DFT results

| Compound | Space group | System | Functional | Remark | Volume per atom [Å^3/atom] | experiment |
|---|---|---|---|---|---|---|
| ordered AlAs0.5P0.5 | #123 | 1 + 1 superlattice | DFT-LDA | - | 16.6 | - |
| GaAlAsP | #7 | 2 + 2 superlattice | GFN1-xTB (tight binding) | - | 22.2 | - |
| CrNi3 | #59 | - | MACE-MPA-0 (machine-learned potential) | not the ground state | 11.1 | - |
| wurtzite InSb | P63mc | - | PET-MAD-S 1.6 (machine-learned potential) | - | 35.0 | InSb (F-43m): volume = 33.98 Å³/atom (diffraction) |
| Y2HfTiC8 | #47 | 1 + 1 superlattice | SevenNet-0 (machine-learned potential) | - | 10.0 | - |
| MoSTe | #186 | - | PET-OMat-S+D3(BJ) (machine-learned potential) | - | 20.3 | - |
| HfZr | P-3m1 | 2 + 2 superlattice | PET-OMAD-S (machine-learned potential) | - | 22.1 | - |
| NbAs | I41md | - | r²SCAN | - | 17.7 | volume = 17.39 Å³/atom (diffraction) |
| Ti2Pt2SiGe | #115 | 2 + 2 superlattice | GGA-PBE | - | 17.5 | - |
| IrPt | #166 | 1 + 1 superlattice | PET-OMat-S (machine-learned potential) | - | 15.0 | - |
| ordered Sn0.25Si0.25Ge0.5 | #115 | - | PET-MAD-S 1.6 (machine-learned potential) | - | 24.9 | - |
| HfZr2MoN4 | #8 | - | GGA-PBEsol | - | 11.5 | - |